DFT results

Measurements on Nb2Sn2O7 (Fd-3m) find a band gap of 2.3 eV (powder, diffuse reflectance absorption edge). Within HSE06 hybrid DFT, Nb2Sn2O7 (P-1, triclinic) is found to have a computed energy gap of 1.2 eV. Within HSE06 hybrid DFT, Sn2Pm2O7 (Fd-3m, cubic) (remark: 4f levels left out) is found to have a computed energy gap of 4.5 eV. TiSn3O8 (Pmm2) was studied in HSE06 hybrid DFT, where its computed energy gap equals 3.5 eV. Within HSE06 hybrid DFT, Pd6ErNaO8 (Pm-3, cubic) (remark: 4f levels left out) is found to have a computed energy gap of 0.5 eV. TaLa3S7 (P6_3, hexagonal) was studied in HSE06 hybrid DFT, where its computed energy gap equals 2.4 eV. TaScCd2O6 (P-31c, trigonal) was studied in HSEsol, where its computed energy gap equals 4.4 eV. Within HSE06 hybrid DFT, Sr2RuMoO8 (I-4) is found to have a computed energy gap of 2.5 eV. Within HSE06+D3, BaLi4As2 (R-3m, rhombohedral) is found to have a computed energy gap of 1.1 eV. NbTaLi2O6 (R3, rhombohedral) was studied in DD-RSH-CAM with spin-orbit coupling, where its computed energy gap equals 6.1 eV. La12OCl34 (P-1) was studied in r2SCAN meta-GGA, where its computed energy gap equals 4.2 eV. Within r2SCANh, PdSb32O47 (P1, triclinic) is found to have a computed energy gap of 2.4 eV. Li20Sr10GeSi8O40 (P1, triclinic) was studied in HSE06 hybrid DFT, where its computed energy gap equals 5.3 eV.